Computed values

[CHGNet 0.3.0+D3(BJ) (machine-learned potential)] wurtzite AlSb, +0.75% biaxial strain in the (0001) plane: cell volume per atom = 29 Å³/atom [measured: unstrained AlSb (F-43m): volume = 28.86 Å³/atom (diffraction)]